At the PBE+U level, orthorhombic VCrO4 shows an a-axis lattice constant of 5.646 Å, a cell parameter along the b axis of 8.437 Å and a unit cell dimension c of 6.192 Å. In the lab, VCrO4 (Cmcm) shows a = 5.589, b = 8.252, c = 5.993 Å (on the paper's own axes).
At the MACE-MPA-0 (machine-learned potential) level, NbGaO4 in P2_1/c shows a B0 of 213 GPa.